Simulation summary

Crystal, Theory, a-axis length [Å], experimental value
Nowotny–Juza LiPZn, r2SCAN, 5.703, "a = 5.751 Å (powder, X-ray diffraction)"